Simulation summary

CrCl2 (Pnn2) by GGA-PBEsol → V/N 21.5 Å^3/atom; vs experimental value: CrCl2 (Pnnm): volume = 23.00 Å³/atom (diffraction)